First-principles data

Al5P4As [R3m], Ge substituting for Al (site 2 of 5), 6.67% Ge by hybrid DFT (HSE06) (remark: doubtful: the step to a band edge, which was taken from another method's bands, may not hold here) -> calculated energy separation between the highest filled and lowest empty states 0.000 eV
ordered Ti₂Sn₀.₅Ge₀.₅O₆ [C222] by AM05 -> hole conductivity effective mass (directional harmonic mean) 2.646 m0
TaPbSe2 [P-6m2], (11-20) surface, 7.0 Å film by DFT (r2SCAN) (remark: doubtful) -> near-Fermi-level density of states (DOS, window half-width ≈ 0.2 eV) 0.365 states/eV per atom
Hf₂S₄Te₂Zr [C2/m], two-dimensional structure, 1 layer by PBE+D3(BJ) -> formation energy -1.29 eV/atom
Li₃Sb (lithium antimonide) [Immm] by GW (G0W0 from PBE) -> calculated band gap 1.23 eV; vs measured: Li3Sb (α, Na3As type, P63/mmc): band gap 1.0 eV (thermal gap, approximate)
α-lithium aluminum oxide(112̄0) [R3̄m], 5.6 Å film by DFT (PBE) -> surface energy σ 1.87 J/m²
NiPd₂Pt [R3m] by DFT (r2SCAN) -> near-EF spin polarization -38.02 %, highest spin moment of any atom 0.943 Bohr magnetons
CaSc2ZrO6 [P21/c], (010) surface, 5.1 Å film by PET-OMat-S (machine-learned potential) -> surface energy σ 0.67 J/m²
hexagonal perovskite barium vanadium sulfide by DFT (r2SCAN) -> net magnetic moment μ 0.20 μ_B/atom
ordered Hg₀.₈Zn₀.₂Te [Cm], neutral tellurium vacancy (V_Te) (site 3 of 5), 30-atom cell, from the pure elements by PBEsol+D3 (remark: doubtful: it includes the strain energy of another functional's geometry) -> E_form 1.69 eV
rhombohedral antimony triselenide [R3̄m], two-dimensional structure, 1 layer by hybrid DFT (HSE06) -> IP 5.74 eV; vs measured: Sb2Se3 (orthorhombic, Pbnm setting, Pnma): ionisation energy 5.13 eV ((100) face, XPS valence band edge and secondary electron cut-off)
CrS₂ (chromium disulfide) [I4̄2d], (110) surface plane, 9.0 Å film by vdW-DF-cx -> near-Fermi-level density of states (DOS, window half-width ≈ 0.2 eV) 0.382 states/eV per atom, near-EF spin polarization 91.53 %, highest spin moment of any atom 3.007 Bohr magnetons
Al₂GaO₆Sc [R3], neutral aluminum vacancy (V_Al) (site 2 of 2), 40-atom cell by DFT (PBE) -> total spin magnetic moment of the cell 3 Bohr magnetons, highest spin moment of any atom 0.422 Bohr magnetons
PdF₄ (palladium tetrafluoride) [I4₁md], (110) surface plane, 9.3 Å film by DFT (PBE) -> vacuum work function 8.53 eV
ordered W₀.₅Mo₀.₅, slab model of the (001) surface, about 13 Å thick ({110} on the underlying cubic axes), with Ta for the outermost Mo by DFT (PBEsol) -> vacuum work function 4.88 eV
Ir2SbAsS2 [P21], (001) surface, 17.7 Å film by DFT (LDA) -> IP 5.20 eV